| compound | symmetry | system | measured | functional | remark | result |
|---|---|---|---|---|---|---|
| Cs$_2$Co$_3$O$_4$ | C2/c, monoclinic | - | - | DFT (r2SCAN) | - | magnetic moment 0.0 μB/atom |
| C11b molybdenum disilicide | - | at 16 gigapascals | MoSi2 (tetragonal, I4/mmm) at ambient pressure: a = 3.2, c = 7.88 Å, density 6.2 g/cm³ (293 K) | DFT (PBEsol) | - | a-axis lattice constant 3.117 Å; c 7.678 Å; volumetric mass density 6.772 g/cm3; nearest-neighbor distance averaged over all atoms 2.546 Å; minimum first-shell distance around Mo 2.546 Å; longest Mo bond length in the first coordination shell 2.565 Å |
| HfZr$_4$O$_{10}$ | R$\bar{3}$m, rhombohedral | - | - | DFT (PBE) | - | a-axis lattice constant 3.613 Å; c 44.25 Å; volumetric mass density 7.007 g/cm3; nearest-neighbor distance averaged over all atoms 2.207 Å |
| InAlO$_3$ | R3c, rhombohedral | - | - | DFT (PBEsol) | - | harmonic mean of the directional hole effective masses 2.684 m₀ |
| GeO2 | R32 | - | GeO2 (P42/mnm): electronic permittivity 4.4 (along c); GeO2 (hexagonal, P3121): size of the birefringence 0.04; GeO2 (quartz, P3121): refractive index 1.735 | DFT (PBE) | - | lowest q = 0 optical phonon frequency ν$_{opt}$ (minus sign if imaginary) -72.22 cm^-1; average ε$_∞$ 2.475; orientationally averaged refractive index in the long-wavelength limit 1.573; n$_e$ − n$_o$ 0.044 |
| HfZrO$_4$ (HZO) | P$\bar{4}$m2, tetragonal | under biaxial strain of -1.5% in the (001) plane | - | DFT-LDA | - | lowest q = 0 optical phonon frequency ν$_{opt}$ (minus sign if imaginary) 129.8 cm^-1 |
| FeRu | P4/nmm, tetragonal | under biaxial strain of -1.5% in the (001) plane | - | MACE-MPA-0 (machine-learned potential) | - | average volume per atom 13 Å³ per atom |
| NbV$_2$Si$_6$ | C222, orthorhombic | at 4 gigapascals | - | DFT (PBE) | - | N(E) within ~0.2 eV of E$_F$ 0.476 states/eV per atom |
| L10 TaIr | - | - | - | PET-OMat-S (machine-learned potential) | - | B$_0$ 261 GPa |
| Ni4GeSi3 | R3 | +0.5% biaxial strain in the (0001) plane | - | DFT (PBEsol) | - | average volume per atom 12 Å³ per atom |
| Ba$_2$HgZnO$_4$ | P4/mmm, tetragonal | - | - | PET-OMat-S (machine-learned potential) | without LO-TO splitting | maximum zone-center phonon frequency (no LO-TO splitting) 587 cm^-1 |
| MnHg$_2$VF$_{10}$ | P2$_1$/c, monoclinic | - | - | PBE+U | - | a-axis lattice constant 8.010 Å; b-axis length 6.614 Å; c 9.148 Å; β (conventional cell) 116.2 ° |
| HfTi$_2$O$_6$ | P$\bar{3}$m1, trigonal | - | - | MACE-MPA-0 (machine-learned potential) | - | average volume per atom 10 Å³ per atom |
| ZrTiS$_4$ | R$\bar{3}$m, rhombohedral | - | - | MACE-MPA-0 (machine-learned potential) | - | formation energy -1.2 eV/atom |
| Cd5S4Se | Imm2 | +1.2% uniaxial strain along [001] | - | DFT (PBEsol) | - | electron band mass 0.10 m₀ |
| BiScO$_3$ (bismuth scandate) | Pm$\bar{3}$m, cubic | - | - | DFT (r2SCAN) | - | structural energy difference relative to the P3m1 form 162.6 meV atom⁻¹ |